Simulation summary

We ran HSE06 on FePdO4 (I41md) and found that its sizes of the largest moments within atomic spheres (Fe) is 3.51 μB.

When NaTlAl2Cl8 (R-3) is calculated with HSE06, the calculated least direct gap is 6.63 eV, the calculated band gap with spin-orbit coupling is 6.02 eV and the calculated least direct gap with spin-orbit coupling is 6.02 eV.

When LiGe2VO6 (P21/c) is calculated with r²SCAN+U, the net moment is 0.0 μB per atom.

When Rh2Ge (Fm-3m) is calculated with r²SCAN, the volume is 15 Å³ per atom. As measured, Rh2Ge (Pnma) has a volume of 13.73 Å³/atom (diffraction).

We ran r²SCAN on Sr2Pd3InGa4 (P-4m2) and found that its electrons per atom (filled shells, Pd 4d) is 9.3, its band centre from the Fermi level (filled shells, Pd 4d) is -3.25 eV, its electrons per atom (filled shells, In 5s) is 1.0, its band centre from the Fermi level (filled shells, In 5s) is -6.13 eV, its electrons per atom (filled shells, In 5p) is 2.3 and its band centre from the Fermi level (filled shells, In 5p) is -3.31 eV.

We ran r²SCAN on GdScO3 (R-3) and found that its electron mass (in the ab plane) is 3.5 m_e and its electron mass (along c) is 9.8 m_e.

We ran r²SCAN on strontium tetraphosphate (P-1) and found that its electron density of states mass is 0.49 m_e, its effective density of conduction states at 300 K is 8.7e+18 per cm³, its distance to the next conduction band is 1.39 eV, its hole mass is 7.8 m_e, its hole density of states mass is 12 m_e and its effective density of valence states at 300 K is 1e+21 per cm³.

When CaCo2B2 (Fddd) is calculated with r²SCAN, the mean Bader basin volume (Ca) is 12.1 Å³, the mean Bader basin volume (Co) is 12.8 Å³ and the mean Bader basin volume (B) is 11.0 Å³.